At the PET-OMat-S (machine-learned potential) level, CoV$_{3}$P$_{4}$ (space group Pm, #6) shows a volume per atom of 13 Å3/atom.
According to DFT (PBEsol), TlCdCrI$_{6}$ (space group P312, #149) has a volume per atom of 38 Å3/atom.
At the r2SCAN meta-GGA level, Ba$_{2}$BiTaO$_{6}$ (space group R$\bar{3}$, #148) (P = 12 GPa) shows a volume per atom of 15 Å3/atom.
At the DFT-LDA level, Ce$_{3}$Te$_{4}$ (space group I$\bar{4}$3d, #220) shows a volume per atom of 28 Å3/atom.
According to r²SCAN+rVV10, V$_{3}$Co (space group Pm$\bar{3}$n, #223) (-2% (110) biaxial strain) has a volume per atom of 12 Å3/atom.
At the HSE06 hybrid DFT level, Cd$_{2}$Zn$_{3}$Se$_{3}$Te$_{2}$ (space group R3m, #160) shows a volume per atom of 28 Å3/atom.
At the DFT (PBEsol) level, Al5P2Bi3 (space group Imm2) shows a volume per atom of 27 Å3/atom.
Measurements on SrZrO3 (Pnma) at ambient pressure find a volume of 13.79 Å³/atom (diffraction). According to PET-MAD-S 1.6 (machine-learned potential), tetragonal SrZrO3 (space group I4/mcm) (at 12 GPa) has a volume per atom of 13 Å3/atom.
According to r2SCAN meta-GGA, Y$_{2}$CF$_{2}$ (space group P$\bar{3}$m1, #164) has a volume per atom of 15 Å3/atom.
As measured, Ba2LaRuO6 (P-1) has a volume of 15.59 Å³/atom (diffraction). According to DFT (PBEsol), Ba2LaRuO6 (barium lanthanum ruthenium oxide) (space group P-1) has a volume per atom of 15 Å3/atom.
In the lab, GeO2 (P42/mnm) shows a volume of 9.26 Å³/atom (diffraction). According to r2SCAN meta-GGA, beta-quartz GeO2 (space group P6222) has a volume per atom of 16 Å3/atom.
At the PET-MAD-S 1.6+D3(BJ) (machine-learned potential) level, Bi$_{3}$SbSe$_{2}$Te$_{4}$ (space group Pm, #6) shows a volume per atom of 32 Å3/atom.
In experiments on SnO2 (P42/mnm), the volume is 11.92 Å³/atom (diffraction). At the SevenNet-l3i5 (machine-learned potential) level, SnO$_{2}$ (space group Fd$\bar{3}$m, #227) shows a volume per atom of 15 Å3/atom.
In experiments on C6H10Cl4N4Pt (P-1) at ambient pressure, the volume is 12.15 Å³/atom (293 K, diffraction). According to r²SCAN+D3(BJ), C$_{6}$H$_{10}$Cl$_{4}$N$_{4}$Pt (space group P$\bar{1}$, #2) (P = 3 GPa) has a volume per atom of 11 Å3/atom.
At the PET-OMat-S (machine-learned potential) level, MgMnSe$_{2}$ (space group P$\bar{4}$m2, #115) (+2% (001) biaxial strain) shows a volume per atom of 26 Å3/atom.
According to DFT (PBEsol), In5GaTe8 (space group I-4) (at 1.5 GPa) has a volume per atom of 29 Å3/atom.
At the WC level, CuHg$_{2}$AlSe$_{4}$ (space group Cm, #8) (-1% uniaxial strain parallel to [001]) shows a volume per atom of 24 Å3/atom.
According to DFT (PBEsol), TiNb$_{2}$WCo$_{2}$ (space group I4mm, #107) (+3% (001) biaxial strain) has a volume per atom of 15 Å3/atom.
According to DFT (PBEsol), Mn5Ru (space group Amm2) has a volume per atom of 11 Å3/atom.
At the DFT (PBEsol) level, Ca$_{2}$V$_{3}$O$_{8}$ (space group C2/m, #12) (remark: doubtful) shows a volume per atom of 12 Å3/atom.
At the HSE06 hybrid DFT level, RbNa$_{2}$Au$_{3}$BiAs (space group R3m, #160) shows a volume per atom of 27 Å3/atom.
At the PET-OMat-S (machine-learned potential) level, MgPbSSe (space group R3m, #160) (+1.2% uniaxial strain parallel to [0001]) shows a volume per atom of 24 Å3/atom.
At the DFT-LDA level, Ge$_{5}$C$_{7}$ (space group Cm, #8) (-1.2% (001) biaxial strain) shows a volume per atom of 10 Å3/atom.
Measurements on SiC (P63mc) find a volume of 10.34 Å³/atom (diffraction). According to DFT-LDA, 2H-SiC (space group P6$_{3}$mc, #186) (wurtzite input cell) has a volume per atom of 10 Å3/atom.
At the r²SCAN+D4 level, La2PAs (space group P4/mmm) shows a volume per atom of 29 Å3/atom.
According to BEEF-vdW, PdNi$_{2}$ (space group P$\bar{3}$m1, #164) has a volume per atom of 13 Å3/atom.
At the DFT (PBEsol) level, Ti$_{4}$FeAu$_{3}$ (space group P4/mmm, #123) (-1.5% (110) biaxial strain) shows a volume per atom of 15 Å3/atom.
According to MACE-MPA-0 (machine-learned potential), Hf2W2N3 (space group Imm2) (-1% biaxial strain in the (010) plane) has a volume per atom of 12 Å3/atom.
At the DFT (PBEsol) level, Pd3Se4 (space group C2/m) (-1.5% uniaxial strain along [100]) shows a volume per atom of 19 Å3/atom.
At the PET-OMat-S (machine-learned potential) level, HfMnC (space group P$\bar{6}$2m, #189) (-1.6% (0001) biaxial strain) shows a volume per atom of 11 Å3/atom.
In experiments on unstrained SiO2 (Fd-3m), the volume is 15.04 Å³/atom (diffraction). At the non-SCC DFTB (tight binding) level, SiO2 (space group Fd-3m) (+3% uniaxial strain along [111]) shows a volume per atom of 16 Å3/atom.
As measured, MoCo3 (P63/mmc) has a volume of 11.69 Å³/atom (diffraction). At the SevenNet-0 (machine-learned potential) level, MoCo3 (space group Pmmn) shows a volume per atom of 12 Å3/atom.